First-principles data

P-Cu2WS4 was studied in HSE06, where its calculated band gap equals 2.20 eV. Experimentally, Cu2WS4 (I-42m) has an optical gap of 2.1 eV (roughly, at an unstated temperature, by diffuse reflectance, on a powder).

Within HSE06, Cu5WPS8 [P-4m2] is found to have a calculated band gap of 1.84 eV.